First-principles data

HSE06 hybrid DFT gives orthorhombic SiPBr in Pmn21, orthorhombic a calculated least direct gap of 2.86 eV and a calculated band gap with spin-orbit coupling of 2.81 eV.

r2SCAN+rVV10 predicts that K2Hg2CdSe4 in C2/m has a calculated least direct gap of 1.17 eV and a calculated band gap with spin-orbit coupling of 1.02 eV.

HSE06 hybrid DFT predicts that Na4Ag3PbF12 in Im-3 has a calculated least direct gap of 3.64 eV and a calculated band gap with spin-orbit coupling of 3.03 eV.

HSE06 hybrid DFT gives orthorhombic AgCuIn2Sn2S8 in Imm2, orthorhombic a calculated least direct gap of 1.52 eV, a calculated band gap with spin-orbit coupling of 1.38 eV and a calculated least direct gap with spin-orbit coupling of 1.51 eV.

HSE06 hybrid DFT predicts that tetragonal LaBi2O4Cl in P4/mmm, tetragonal has a calculated least direct gap of 2.76 eV, a calculated band gap with spin-orbit coupling of 2.01 eV and a calculated least direct gap with spin-orbit coupling of 2.59 eV. In the lab, LaBi2O4Cl (P21/c) shows a band gap of 2.79 eV (powder, optical absorption edge).

HSE06 hybrid DFT gives rhombohedral Lu6WO12 in R-3, rhombohedral a calculated least direct gap of 4.42 eV, a calculated band gap with spin-orbit coupling of 4.24 eV and a calculated least direct gap with spin-orbit coupling of 4.31 eV.

HSE06 hybrid DFT gives Fr2RbTlCl6 in Fm-3m a calculated least direct gap of 3.91 eV, a calculated band gap with spin-orbit coupling of 3.78 eV and a calculated least direct gap with spin-orbit coupling of 3.90 eV.

HSE06 hybrid DFT gives P-phase NaNbO3 a calculated least direct gap of 3.87 eV and a calculated band gap with spin-orbit coupling of 3.85 eV. In experiments on NaNbO3 (Pbcm), the smallest direct gap is 4.45 eV (295 K, spectroscopic ellipsometry) and the band gap is 3.48 eV.

HSE06 hybrid DFT gives orthorhombic MgCdPdO4 in Imma, orthorhombic a calculated least direct gap of 2.39 eV and a calculated band gap with spin-orbit coupling of 2.27 eV.

HSE06 hybrid DFT gives trigonal Sc2WO6 in P321, trigonal a calculated least direct gap of 4.67 eV, a calculated band gap with spin-orbit coupling of 4.50 eV and a calculated least direct gap with spin-orbit coupling of 4.62 eV.

HSE06 hybrid DFT predicts that tetragonal RaFe2CmO5 in P4/mmm, tetragonal has a calculated least direct gap of 0.27 eV.

HSE06 hybrid DFT gives NaHSO4 in P21/c a calculated least direct gap of 7.65 eV and a calculated band gap with spin-orbit coupling of 7.65 eV.